SrBi₂O₄ (C2/m), at 2 GPa by rev-vdW-DF2 -> V/N 17.1 Å³/atom
NbSn2PtS8 (P2/m) by r2SCAN+D3(BJ) -> V/N 21.6 Å³/atom
TaNiGa (Cmcm) by vdW-DF3-opt1 -> V/N 14.0 Å³/atom
Pd₂Si₅GeP₄ (P1) by DFT-HSE06 -> V/N 17.2 Å³/atom
Nb₂Ga (I4/mmm) by DFT (LDA) -> V/N 16.3 Å³/atom
oldhamite (CaS) by SCAN -> V/N 23.1 Å³/atom [expt.: volume = 23.03 Å³/atom (diffraction)]
Ag₃Pd₃InSb (Imm2), +2.4% biaxial strain in the (010) plane by DFT-HSE06 -> V/N 18.1 Å³/atom
C₁₁H₇N (P2₁) by r2SCAN+D3(BJ)-ATM -> V/N 10.0 Å³/atom [expt.: volume = 10.20 Å³/atom (100 K, diffraction)]